Simulation summary

BaMg(CO3)2 (space group R-3c) / r2SCAN+U, at the ground state's structure / estimated EC − E_5d(Ce³⁺): 1.69 eV
LiBaBS3 (space group P21/c), (11-1) surface / DFT (r2SCAN) / γ_surf: 0.30 J/m2
W3O8 (space group Pbam) / DFT (r2SCAN) / volume: 12.5 Å³/atom
Ti4AlBi2 (space group I4/mcm) / DFT (r2SCAN) / K0: 84 GPa
alpha-Ba2P2O7(012) surface / r2SCAN+rVV10 / γ_surf: 0.77 J/m2
matlockite-type SrClF(001) surface (space group P4/nmm), atoms: as cut / r2SCAN+rVV10 / semilocal IP: 7.88 eV / EA (semi-local DFT): 1.46 eV
CaHgO2 (space group R-3m) / DFT (r2SCAN) / net spin moment: 0.00 μB per atom
cristobalite-type BPO4 (space group I-4) / DFT (r2SCAN) / K0: 64 GPa; vs measured: bulk modulus = 56 GPa (powder, high-pressure X-ray diffraction)
Zn3SeS2(110) surface (space group Cmc21) / r2SCAN+rVV10 / EA (semi-local DFT): 3.67 eV / semilocal IP: 6.15 eV
DySeF (space group Pnma) / HSE06+D3 (remark: 4f moments left out) / net spin moment: 0.00 μB per atom
BaCa2(CO3)2F2 (space group Cmcm) / DFT (r2SCAN) / enthalpy of formation: -2.86 eV atom⁻¹
Sr24Hf5SnO36(11-20) surface (space group P-3) / DFT (r2SCAN) / IP: 4.08 eV
Ti3Ta2B6 (space group Cmmm), (111) surface / DFT (r2SCAN) / vacuum work function: 4.27 eV
Y5Cu2Bi(001) surface (space group I4/mcm) / the study of adsorption in HSE06 (starting from r2SCAN's structures) / hybrid-DFT (HSE06) adsorption energy for *H: -0.99 eV / CH3 adsorption energy (HSE06): -0.06 eV / ΔE_ads(H) − ΔE_ads(CH3) (HSE06): -0.93 eV
diamond cubic Si(211) surface / r2SCAN+rVV10 / γ_surf: 1.78 J/m2; vs measured: Si (Fd-3m): surface energy = 1.24 J/m² (single crystal, solid-vapour)
CaZn2As2 (space group P-3m1) / hybrid DFT (HSE06) / calculated band gap: 1.23 eV